Calculated properties

La₄Mg₃Ga [P4/mmm, no. 123] by r²SCAN => volume 30 Å3/atom
Li₃PaTe₄ [P2/c, no. 13] by r²SCAN+rVV10 => volume 27 Å3/atom
Cs₂RbAsO₄ [Imm2, no. 44] by r²SCAN => volume 23 Å3/atom
ScHf₂AgN [P4/mmm, no. 123] by r²SCAN => volume 17 Å3/atom
Tutton salt Tl₂Zn(SO₄)₂·6H₂O by r²SCAN => volume 11 Å3/atom
LaEuCoH₆ [F4̄3m, no. 216] by r²SCAN => volume 11 Å3/atom
Be₂SnAs₃ [Cc, no. 9] by r²SCAN => volume 20 Å3/atom
V₅As₄ [I4/m, no. 87] by r²SCAN => volume 16 Å3/atom
PbGeF₆ [R3̄, no. 148] by r²SCAN => volume 15 Å3/atom
BiFeO₃ (bismuth ferrite) [C2/c, no. 15] by r²SCAN+U => volume 12 Å3/atom; vs observed: BiFeO3 (R3c): volume = 12.40 Å³/atom (10 K, diffraction)
C₁₀H₁₂Ag₂N₂O₆S₈ [P2₁/c, no. 14] by r²SCAN+rVV10 => volume 12 Å3/atom; vs observed: volume = 13.14 Å³/atom (293 K, diffraction)
Sc₅MnCu₄ [P4/mmm, no. 123] by r²SCAN => volume 17 Å3/atom
Sr₂VS₄ [Pnma, no. 62] by r²SCAN => volume 25 Å3/atom
Na₂Ag₃Cl₈ [C2/m, no. 12] by r²SCAN+rVV10 => volume 25 Å3/atom
Y₃Au₇Sn₃ [P6₃/m, no. 176] by r²SCAN => volume 21 Å3/atom; vs observed: volume = 20.77 Å³/atom (293 K, diffraction)
CaMnO₃ (calcium manganite) [Cmcm, no. 63] by r²SCAN+U => volume 10 Å3/atom
Li₂PbI₄ [C2/m, no. 12] by r²SCAN+rVV10 => volume 35 Å3/atom
Ra₂PuSnO₆ [Fm3̄m, no. 225] by r²SCAN+U => volume 16 Å3/atom
Y2Pd4GaSn3 [P-4m2] by r²SCAN => volume 21 Å3/atom
Mg₂Pd₈Si [Immm, no. 71] by r²SCAN => volume 15 Å3/atom
K₂MgSi₃O₈ [P1, no. 1] by r²SCAN => volume 15 Å3/atom
Y5TiP6 [C2/m] by r²SCAN => volume 21 Å3/atom
Rb₄Tl₃AgBr₈ [R3̄m, no. 166] by r²SCAN+rVV10 => volume 36 Å3/atom
Na₃NiRh₃S₈ [R3̄m, no. 166] by r²SCAN => volume 18 Å3/atom
La4Sn5Ge2 [P2/m] by r²SCAN => volume 29 Å3/atom
Cs₂PdF₅ [P4/mmm, no. 123] by r²SCAN => volume 22 Å3/atom
Ti₄WIr₃ [P4/mmm, no. 123] by r²SCAN => volume 15 Å3/atom
MgAu₅As [P4/mmm, no. 123] by r²SCAN => volume 19 Å3/atom
LaCo₆Ge₄ [P6̄m2, no. 187] by r²SCAN => volume 14 Å3/atom
Y4Ag3Au [P4/mmm] by r²SCAN => volume 24 Å3/atom
AlH2Cl3 [Cmcm] by r²SCAN+rVV10 => volume 20 Å3/atom
Rh₂PdIn₄ [I4/mmm, no. 139] by r²SCAN => volume 19 Å3/atom